crystal; space group; case; expt.; theory; remark; result
Y4Pd4InBi; P4/m; on the lattice of Y4Pd4AlBi; -; DFT-PBE; -; "average nearest-neighbor distance ⟨d_NN⟩ 2.845 Å; average In-site bond length (4 nearest neighbors) 2.915 Å"
CuNi4GaSe8; F-43m; -; -; DFT-PBE; doubtful: it includes the strain energy of another functional's geometry; formation energy -0.19 eV per atom
AlB2As3; No. 156; -; -; DFT-PBEsol; -; "Hill shear modulus 70.66 GPa; isotropic Young's modulus in the Voigt–Reuss–Hill (VRH) scheme 172.4 GPa; C11 196.8 GPa; C12 43.05 GPa; C13 48.14 GPa; C33 258.5 GPa"
Ti2CoCu; No. 123; under +2.25% shear between [100] and [001]; -; BLYP; -; "D(E) averaged from about 0.2 eV below to about 0.2 eV above E_F 1.295 states/eV per atom; spin polarization near the Fermi level -1.51 %"
SrY2CoO5; Immm; +1.2% biaxial strain in the (001) plane; -; PET-OMat-S (machine-learned potential); -; cell volume per atom 13.8 Å³/atom
TiGeO4; No. 47; constrained to the SnGeO4 lattice; -; DFT-PBE; -; conduction-band effective mass 0.26 m0
wurtzite AlN; No. 186; -; volume = 10.43 Å³/atom (diffraction); PET-OMat-S+D3(BJ) (machine-learned potential); -; cell volume per atom 10.4 Å³/atom
GeSc2Te4; No. 160; -; -; DFT (LDA); -; D(E) averaged from about 0.2 eV below to about 0.2 eV above E_F 0.230 states/eV per atom
Hf3ZrSe8; No. 12; -; -; DFT-HSE06; -; calculated E_gap 1.08 eV
HfVNi6; No. 187; -; -; MACE-MPA-0 (machine-learned potential); without LO-TO splitting; highest optical phonon frequency at Γ 247 cm⁻¹
ZrSnO4; No. 65; -1% (010) biaxial strain; -; DFT-PBEsol; -; energy relative to the unstrained structure 4.690 meV/atom
RuNiCu2; Pmm2; -; -; DFT-PBE; -; formation energy 0.16 eV per atom
fcc Ir; No. 225; -; volume = 14.15 Å³/atom (diffraction); DFT-PBEsol; -; cell volume per atom 14.1 Å³/atom
GaAlPSb; No. 25; -; -; DFT-PBE; doubtful: the gap is so narrow that the bands may be inverted; m_h* (harmonic average over directions) 0.130 m0
PbSb2O6-type CaSb2O6; No. 162; +2.4% (10-10) biaxial strain; unstrained CaSb2O6 (P-31m): band gap = 5.0 eV (powder, optical); DFT-PBEsol; -; calculated E_gap 2.71 eV
YScAl2N4; No. 166; -; -; DFT-r2SCAN; -; formation energy -1.61 eV per atom
Mn3Si; Pm-3m; -; -; DFT-PBEsol; -; bulk modulus K 235 GPa
SbAlNP; No. 156; constrained to the GaAlNP lattice; -; DFT-PBEsol; -; D(E) averaged from about 0.2 eV below to about 0.2 eV above E_F 0.201 states/eV per atom
rock salt ZrN; No. 225; -; volume = 11.99 Å³/atom (diffraction); DFT-r2SCAN; -; cell volume per atom 12.1 Å³/atom
BSb; No. 186; -; -; DFT-PBEsol; -; lowest zone-center optical phonon frequency (negative if imaginary) 88.12 cm⁻¹
K2MgFeF6; No. 12; -; -; r²SCAN+rVV10; -; highest spin moment of any atom 3.432 μB
zincite (ZnO); -; at 4 GPa; ZnO (P63mc) at ambient pressure: band gap = 3.2 eV (300 K); DFT-PBEsol; -; calculated E_gap 0.72 eV
In3Ga2P4As; No. 160; at 2 GPa; -; PBE+D3; -; m_h* (harmonic average over directions) 0.132 m0
rutile TiO2; No. 136; +1% (001) biaxial strain; -; DFT-r2SCAN; -; "energy relative to the unstrained structure 2.432 meV/atom; mean in-plane stress (negative in compression) 3.682 GPa"
SmNi6Sn6; No. 191; -; -; DFT-PBE; -; formation energy -0.28 eV per atom
CeAuSn; No. 186; uniaxial strain ∥ [0001]: +1%; -; DFT-PBEsol; -; "spin polarization near the Fermi level 93.29 %; highest spin moment of any atom 0.862 μB; energy relative to the unstrained structure 0.507 meV/atom; tension-positive uniaxial stress 0.570 GPa"
15R-ZnS; -; under +4.5% shear between [11-20] and [1-100]; unstrained ZnS (hexagonal (C6v)): electron mass = 0.28 m_e (single crystal); DFT-PBE; -; conduction-band effective mass 0.17 m0
Na4TiP2O9; Cmme; -1% uniaxial strain along [001]; -; DFT-PBEsol; -; lowest zone-center optical phonon frequency (negative if imaginary) -109.2 cm⁻¹
HfSnSe4; No. 164; -; -; HSEsol; -; calculated smallest direct gap 1.572 eV
PbZrO2Se; No. 123; -; -; DFT-PBEsol; -; formation energy -1.88 eV per atom
SnPtS4; No. 164; -; -; PET-OMAD-S+D3(BJ) (machine-learned potential); doubtful: it relaxed to a cell whose proportions differ from the given one's by over 8%; bulk modulus K 61 GPa
Sc4HfZrSi2O14; No. 8; -; -; DFT (LDA); -; calculated smallest direct gap 4.687 eV